Simulation summary

trigonal BaMnP2S8 (P-3, #147), (10-10) slab, 10.0 Å film by LDA → maximum atom-resolved spin moment 3.180 μB
Ca3As2P (P-62m), neutral As-on-P antisite, 36-atom cell by r²SCAN → largest host-atom relaxation distance 0.055 Å
Zr8N2O3 (C2/m), (110) surface, 5.5 Å film by HSE03 → density of states N(E) averaged over approximately E_F ± 0.2 eV 0.650 states/eV per atom
La3ScO6 (R-3), neutral Sc vacancy (site 1 of 2), 40-atom cell, from the pure elements by SOGGA (remark: doubtful: it includes the strain energy of another functional's geometry) → formation energy E_f 13.08 eV
D022 TaPd3 by OFR2 → density of states N(E) averaged over approximately E_F ± 0.4 eV 0.397 states/eV per atom
TaSn3S4Se4 (P2/m), Te substituting for S (next to 2 Sn and 1 Ta), 1 in 8 by HISS → density of states N(E) averaged over approximately E_F ± 0.4 eV 0.157 states/eV per atom
cubic trimanganese silicide (Fm-3m, #225) by GGA-PBEsol (remark: doubtful) → calculated E_gap 0.00 eV; vs lab value: band gap = 0 eV (a metal, no gap)
rhombohedral Sc4HfAl2 (R-3m, #166) by r²SCAN+SOC → density of states N(E) averaged over approximately E_F ± 0.2 eV 0.960 states/eV per atom
triclinic MgGaAlSe2STe (P1, #1) by GGA-PBEsol → arithmetic mean of the Voigt and Reuss shear moduli 18.25 GPa, polycrystalline Young's modulus (Hill) 46.78 GPa, highest Gamma-point phonon wavenumber of the calculated cell 409.0 cm⁻¹, mixing enthalpy with respect to P1 MgGaAlSe3Te and P1 MgGaAlS3Te 1.489 meV atom⁻¹, Poisson's ratio (Voigt–Reuss–Hill average) 0.282, v_L (polycrystal) 3.861 km s⁻¹
rhombohedral KTe3O6F (R-3, #148), neutral vacant potassium site (Va_K), 44-atom cell by r²SCAN+D4 (remark: doubtful: the moment doesn't fit the electron count, so bands are partly filled on this k-mesh) → calculated width of the largest electronic gap close to E_F 3.664 eV, calculated highest occupied to lowest unoccupied eigenvalue gap 0.000 eV
cubic MgAuIn (F-43m, #216), (110) slab, 6.8 Å film by r²SCAN+SOC → vacuum work function 4.11 eV
SrPd4Ag (F-43m), Ca substituting for Sr, 1 in 4 by MS1 → density of states N(E) averaged over approximately E_F ± 0.4 eV 0.599 states/eV per atom
HfTeSe4 (P2/m), sheet, 4 layers by r²SCAN+D3(BJ) → IP 5.72 eV
Heusler VRu2Ga, (110) slab, 4.2 Å film by HSE (remark: doubtful: it includes the strain energy of another functional's geometry) → E_surf 2.67 J/m2
rhombohedral Sc2CF2 (R-3m, #166), ultrathin sheet, 3 layers by r²SCAN+D3(BJ) → IP 5.05 eV
arsenopyrite-type iridium dinitride, strontium atom occupying an iridium lattice site (Sr_Ir), 1 in 12 by r²SCAN → calculated highest occupied to lowest unoccupied eigenvalue gap 0.000 eV
monoclinic Sr2AgGa (P21/m, #11), neutral vacant strontium site (Va_Sr) (next to 4 Ag and 3 Ga), 32-atom cell by r²SCAN+SOC → density of states N(E) averaged over approximately E_F ± 0.4 eV 0.683 states/eV per atom
tetragonal Zr4PtCu (P4/mmm, #123), neutral platinum-on-zirconium antisite (Pt_Zr) (14-fold site), 24-atom cell, from the pure elements by SevenNet-0 (machine-learned potential) → formation energy E_f -0.39 eV
monoclinic BaPt4Pd8 (C2/m, #12), neutral vacant palladium site (Va_Pd) (10-fold site), 26-atom cell, from the pure elements by LDA (remark: doubtful: it includes the strain energy of another functional's geometry) → formation energy E_f 1.49 eV
monoclinic PdAuAg (C2, #5) by PET-MAD-S 1.6 (machine-learned potential) (remark: without LO-TO splitting) → highest-frequency Γ mode without LO–TO splitting 176 cm⁻¹
hexagonal barium iridium trioxide (P63mc, #186) by HSE → density of states N(E) averaged over approximately E_F ± 0.2 eV 0.369 states/eV per atom
triclinic In3Ga3AlAs7 (P1, #1), neutral aluminum-on-gallium antisite (Al_Ga) (site 2 of 3), 28-atom cell, from the pure elements by GGA-PBEsol → formation energy E_f -0.26 eV
monoclinic ScInGa2O6 (Cm, #8), nitrogen atom occupying an oxygen lattice site (N_O) (next to 3 Ga), 1 in 18 by r²SCAN → net spin magnetisation per cell 1 μB, maximum atom-resolved spin moment 0.735 μB
tetragonal YRuPdSi2 (I-4m2, #119), neutral yttrium-on-ruthenium antisite (Y_Ru), 25-atom cell by HSEsol → density of states N(E) averaged over approximately E_F ± 0.4 eV 0.269 states/eV per atom